| compound | space group | observed | method | result |
|---|---|---|---|---|
| InGaS3 | R3m, No. 160 | InGaS3 (P61): band gap = 2.73 eV (imaging spectroscopic ellipsometry) | DFT-HSE06 | computed minimum vertical gap between the valence and conduction bands 2.04 eV |
| W2TcAsSe5 | Cm, No. 8 | - | DFT-HSE06 | computed minimum vertical gap between the valence and conduction bands 1.55 eV |
| NaHSe | P21/m, No. 11 | - | DFT-HSE06 | computed minimum vertical gap between the valence and conduction bands 3.64 eV |
| K3VO4 | P213, No. 198 | - | DFT-HSE06 | computed minimum vertical gap between the valence and conduction bands 5.75 eV |
| Cu9Ga13S24 | P-4 | - | HSE06+D3 | computed minimum vertical gap between the valence and conduction bands 1.78 eV; mass per unit volume 4.35 g cm⁻³; E_hull (compound itself excluded from the hull) 5 meV atom⁻¹ |
| Ga2Al4O9 | P-3c1, No. 165 | - | DFT-HSE06 | computed minimum vertical gap between the valence and conduction bands 6.65 eV |
| Na3YF6 | P-1, No. 2 | - | DFT-HSE06 | computed minimum vertical gap between the valence and conduction bands 8.90 eV |
| Rb2SrCl4 | I4/mmm | - | DFT-HSE06 | computed minimum vertical gap between the valence and conduction bands 6.03 eV |
| ZnBe4Se5 | R3m, No. 160 | - | DFT-HSE06 | computed minimum vertical gap between the valence and conduction bands 4.01 eV |
| CdAlCl4 | P-1 | - | DFT-HSE06 | computed minimum vertical gap between the valence and conduction bands 4.14 eV |
| ramsdellite TiO2 | Pnma | TiO2 (anatase, I41/amd): smallest direct gap = 3.5 eV | DFT-HSE06 | computed minimum vertical gap between the valence and conduction bands 4.32 eV |
| BP | R3m | BP (F-43m): smallest direct gap = 4.25 eV (film, photo- and electroreflectance) | DFT-HSE06 | computed minimum vertical gap between the valence and conduction bands 3.86 eV |